DFT results

LiNaRb2Te2 [P-4m2, #115] by evGW0@r2SCAN -> calculated width of the largest electronic gap close to E_F 3.618 eV, calculated E_gap (HOMO-LUMO) 3.618 eV
cubic double perovskite AlO6Sr2Ta, gallium substituting for tantalum, 1 in 4 by DFT-r2SCAN -> calculated width of the largest electronic gap close to E_F 4.015 eV, calculated E_gap (HOMO-LUMO) 0.000 eV
Hf2S3Se [Pm, #6] by DFT (LDA) -> calculated width of the largest electronic gap close to E_F 0.679 eV, calculated E_gap (HOMO-LUMO) 0.679 eV
HgSe2Te [C2/m, #12], neutral mercury-on-tellurium antisite, 36-atom cell by MS0 -> calculated width of the largest electronic gap close to E_F 0.476 eV, calculated E_gap (HOMO-LUMO) 0.476 eV
Ge4SSe3 [Pm, #6] by PBE0 -> calculated width of the largest electronic gap close to E_F 2.283 eV, calculated E_gap (HOMO-LUMO) 2.283 eV [experiment: GeS0.25Se0.75 (alloy, Pnma): band gap 1.27 eV (nanostructure, diffuse reflectance)]
BiLi2SbTe4 [P2/m, #10] by DFT (LDA) -> calculated width of the largest electronic gap close to E_F 0.800 eV, calculated E_gap (HOMO-LUMO) 0.800 eV
gamma-InSe [R3m, #160], beryllium substituting for selenium (site 1 of 2), 1 in 14 by HSE06+D3(BJ) (remark: doubtful) -> calculated width of the largest electronic gap close to E_F 0.662 eV [experiment: undoped InSe (R3m): band gap 1.26 eV (300 K, Photoluminescence)]
Cd3Mg3SSe5 [Cm, #8], bismuth substituting for magnesium (site 2 of 3), 1 in 9 by DFT-r2SCAN -> calculated width of the largest electronic gap close to E_F 1.354 eV, calculated E_gap (HOMO-LUMO) 0.394 eV
chalcopyrite As2GeZn by DFT (LDA) -> calculated width of the largest electronic gap close to E_F 0.278 eV, calculated E_gap (HOMO-LUMO) 0.278 eV [experiment: band gap 1.15 eV]
S4SnTi [P-3m1, #164], aluminum substituting for titanium, 12.5% Al by HSE12s -> calculated width of the largest electronic gap close to E_F 0.865 eV, calculated E_gap (HOMO-LUMO) 0.000 eV
CdHg4Te8Zn3 [Cmm2, #35], neutral zinc vacancy (site 1 of 2), 32-atom cell by DFT-HSE06 -> calculated width of the largest electronic gap close to E_F 0.867 eV, calculated E_gap (HOMO-LUMO) 0.000 eV
Ge11Si5 [Cm, #8] by DFT-HSE06 -> calculated width of the largest electronic gap close to E_F 0.989 eV, calculated E_gap (HOMO-LUMO) 0.989 eV
Al5As6In [R3, #146], neutral indium-on-aluminum antisite (site 3 of 3), 24-atom cell by TPSSh -> calculated width of the largest electronic gap close to E_F 2.090 eV, calculated E_gap (HOMO-LUMO) 2.090 eV
Al7As5Sb2 [Imm2], Ge substituting for As (site 2 of 3), 10% Ge by DFT-HSE06 -> calculated width of the largest electronic gap close to E_F 1.064 eV, calculated E_gap (HOMO-LUMO) 0.000 eV
In4SSe3 [R3m, #160], neutral indium vacancy (site 4 of 4), 32-atom cell by DSH (remark: doubtful: the moment doesn't fit the electron count, so bands are partly filled on this k-mesh) -> calculated width of the largest electronic gap close to E_F 1.124 eV, calculated E_gap (HOMO-LUMO) 0.000 eV, net μ_spin per cell 0.750 μB, maximum atom-resolved spin moment 0.215 μB
SbTeI [C2/m], neutral Sb interstitial, 36-atom cell by vdW-DF3-opt1 -> calculated width of the largest electronic gap close to E_F 0.376 eV, calculated E_gap (HOMO-LUMO) 0.000 eV [experiment: undoped SbTeI (phase not stated): optical gap 1.28 eV (in the basal plane, E perpendicular to c)]
AlGaNSb [Cc, #9] by DFT-HSE06 -> calculated width of the largest electronic gap close to E_F 1.107 eV, calculated E_gap (HOMO-LUMO) 1.107 eV
BiFe2NaO6 [R3, #146] by DFT-HSE06 -> calculated width of the largest electronic gap close to E_F 0.608 eV, calculated E_gap (HOMO-LUMO) 0.608 eV, maximum atom-resolved spin moment 3.967 μB
O6PbSc2Zr [R3, #146], hafnium substituting for scandium (site 2 of 2), 1 in 8 by DFT-HSE06 (remark: doubtful: the moment doesn't fit the electron count, so bands are partly filled on this k-mesh) -> calculated width of the largest electronic gap close to E_F 3.957 eV, calculated E_gap (HOMO-LUMO) 0.000 eV, net μ_spin per cell 0.750 μB, maximum atom-resolved spin moment 0.078 μB
Al5CdGa5O16 [Cm, #8], neutral oxygen vacancy (site 8 of 12), 27-atom cell by HISS -> calculated width of the largest electronic gap close to E_F 4.274 eV, calculated E_gap (HOMO-LUMO) 4.274 eV
Hg6SeTe5 [P2, #3], neutral tellurium vacancy (site 1 of 3), 24-atom cell by HLE17 -> calculated width of the largest electronic gap close to E_F 1.175 eV, calculated E_gap (HOMO-LUMO) 1.175 eV
AlLa3O6 [Cmc2_1, #36], bromine substituting for oxygen (site 3 of 4), 1 in 24 by DFT-HSE06 -> calculated width of the largest electronic gap close to E_F 3.522 eV, calculated E_gap (HOMO-LUMO) 1.818 eV, net μ_spin per cell 1 μB, maximum atom-resolved spin moment 0.060 μB
chalcopyrite AgInS2 [I-42d] by DD-RSH-CAM -> calculated width of the largest electronic gap close to E_F 1.851 eV, calculated E_gap (HOMO-LUMO) 1.851 eV [experiment: band gap 1.9 eV (chalcopyrite)]
MgHg3Se2Te2 [Pmm2], neutral Te-on-Hg antisite (next to 4 Se), 32-atom cell by HISS -> calculated width of the largest electronic gap close to E_F 1.071 eV, calculated E_gap (HOMO-LUMO) 1.071 eV
As2S3 [Pnma, #62], germanium substituting for arsenic (5-fold site), 6.25% Ge by HSE06+D3(BJ) (remark: doubtful: the cells may differ in a second way, such as a distortion that only some of them made, so their differences needn't come from the stated change) -> calculated width of the largest electronic gap close to E_F 0.637 eV, calculated E_gap (HOMO-LUMO) 0.637 eV [experiment: undoped As2S3 (amorphous): optical gap 2.36 eV (298 K, Tauc gap)]
Ga2In4P3Sb3 [P1, #1], aluminum substituting for indium (site 2 of 2), 1 in 8 by DFT-r2SCAN -> calculated width of the largest electronic gap close to E_F 0.678 eV, calculated E_gap (HOMO-LUMO) 0.678 eV
Ag3PSe4 [Pmn2_1, #31] by DSH -> calculated width of the largest electronic gap close to E_F 1.676 eV, calculated E_gap (HOMO-LUMO) 1.676 eV
BiOSe [I4/mmm, #139], nitrogen substituting for oxygen, 1 in 10 by DFT-r2SCAN (remark: doubtful: the moment doesn't fit the electron count, so bands are partly filled on this k-mesh) -> calculated width of the largest electronic gap close to E_F 0.709 eV, calculated E_gap (HOMO-LUMO) 0.000 eV
N2Sc4Se3 [C2/m, #12], arsenic substituting for nitrogen, 1 in 6 by HISS -> calculated width of the largest electronic gap close to E_F 1.979 eV, calculated E_gap (HOMO-LUMO) 1.979 eV
InGa3S4 [R3m] by DFT (LDA) -> calculated width of the largest electronic gap close to E_F 1.025 eV, calculated E_gap (HOMO-LUMO) 1.025 eV
O4SnSr2 [P4_2/ncm, #138] by PBEsol0 -> calculated width of the largest electronic gap close to E_F 5.516 eV, calculated E_gap (HOMO-LUMO) 5.516 eV [experiment: O4SnSr2 (Cmce): optical gap 4.6 eV (roughly, at an unstated temperature, by optical absorption)]
ZnO [F-43m], Fe substituting for Zn, 1 in 16 by WC (remark: doubtful: the moment doesn't fit the electron count, so bands are partly filled on this k-mesh) -> calculated width of the largest electronic gap close to E_F 0.516 eV, calculated E_gap (HOMO-LUMO) 0.000 eV [experiment: undoped ZnO (zinc blende, F-43m): band gap 3.27 eV]